Simulation summary

With r2SCAN+rVV10, we obtain for zircon-type ScPO4 in I41/amd a magnetic moment per atom of 0.0 μ_B/atom.
Calculations on GaGeSe in P63mc with r2SCAN+D4 yield a shear modulus of elasticity of 23 GPa and a modulus of elasticity in tension of 56 GPa.
Calculations on intermetallic Y2Fe3Co in R-3m with r2SCAN yield a crystallographic density Dx of 6.81 g/cm^3, a formation energy ΔEcp relative to the most competing phases of 41 meV per atom, a cohesive energy per atom of 4.54 eV atom⁻¹ and a density of states at the Fermi level of 0.29 per eV per atom.
With r2SCAN+U, we obtain for CdVO3 in Pnma a volume of 13 Å³ per atom. Measurements on it find a volume of 13.39 Å³/atom (diffraction).